NbP (P-6m2) by SCAN -> formation energy -1.06 eV/atom
MnFeCo3Ni3 (P4mm) by DFT (PBE) -> formation energy -0.03 eV/atom
eta2-AlCu (C2/m), started as C2/m by DFT (PBEsol) -> formation energy -0.23 eV/atom; vs experiment: formation enthalpy -39.9 kJ/mol (η2)
InGa3O6 (Cm), biaxially strained by +1.5% in the (001) plane by HSE06@PBE -> theoretical smallest direct gap 3.087 eV; vs experiment: In0.5Ga1.5O3 (alloy, monoclinic beta-Ga2O3 type (dominant), C2/m): band gap 4.55 eV (film)